We ran r²SCAN on As4 Mg1 Si2 Zn1 (I-4, tetragonal) (-1.2% [110] uniaxial strain) and found that its cell volume per atom is 22.3 Å³ per atom. We ran PET-OMat-S+D3(BJ) (machine-learned potential) on silicon(IV) oxide (SiO2) (Pccn, orthorhombic) and found that its cell volume per atom is 13.8 Å³ per atom. Experiment gives SiO2 (P3121) a volume of 12.62 Å³/atom (diffraction). We ran PET-OMat-S (machine-learned potential) on Co1 Ni1 Te2 (R-3m, rhombohedral) and found that its cell volume per atom is 18.5 Å³ per atom. When copper monoxide (CuO) (P42/mmc, tetragonal) (biaxially strained by +3% in the (001) plane) is calculated with PBE, the cell volume per atom is 11.6 Å³ per atom. When unstrained CuO (C2/c) is measured, the volume is 10.11 Å³/atom (diffraction). When Ag1 K2 Nb1 S4 (Fddd, orthorhombic) is calculated with PBE, the cell volume per atom is 29.0 Å³ per atom. In experiments on it, the volume is 27.62 Å³/atom (diffraction). We ran rev-vdW-DF2 on Mg1 O6 Sn5 (P4mm, tetragonal) (biaxially strained by +0.75% in the (001) plane) and found that its cell volume per atom is 18.1 Å³ per atom. When C1 Pb1 Si6 (P1, triclinic) is calculated with PBEsol, the cell volume per atom is 18.6 Å³ per atom. When KGdIr2Se6 (P4/mmm) is calculated with PBE, the cell volume per atom is 23.9 Å³ per atom. We ran LDA on barium calcium tungsten oxide (Ba2CaWO6) (I4/m, tetragonal) and found that its cell volume per atom is 14.2 Å³ per atom. As measured, it has a volume of 14.76 Å³/atom (diffraction). When Ag1 Al1 (P-6m2, hexagonal) (biaxially strained by +0.8% in the (0001) plane) is calculated with PBEsol, the cell volume per atom is 16.4 Å³ per atom. Experiment gives unstrained Ag1 Al1 (R-3m) a volume of 17.18 Å³/atom (diffraction). We ran PET-MAD-S 1.6 (machine-learned potential) on ordered Mg0.5Zn0.5Se (P3m1, trigonal) and found that its cell volume per atom is 24.5 Å³ per atom. When cubic BaTiO3 (Pm-3m) (started as Pm-3m) is calculated with PBE, the cell volume per atom is 13.1 Å³ per atom. Experiment gives BaTiO3 (Pm-3m) a volume of 12.86 Å³/atom (diffraction). We ran PBE on Al2 Co1 Ni1 (Cmcm, orthorhombic) and found that its cell volume per atom is 11.9 Å³ per atom. We ran rigid-ion Morse (force field) on ordered Mg0.25Zn0.75O (P3m1, trigonal) (biaxially strained by -2% in the (0001) plane) and found that its cell volume per atom is 11.6 Å³ per atom. When GeSi3O8 (P-4m2) is calculated with PBEsol, the cell volume per atom is 17.9 Å³ per atom. When Pr5Cr2Sb (I4/mcm) is calculated with PBE, the cell volume per atom is 29.2 Å³ per atom.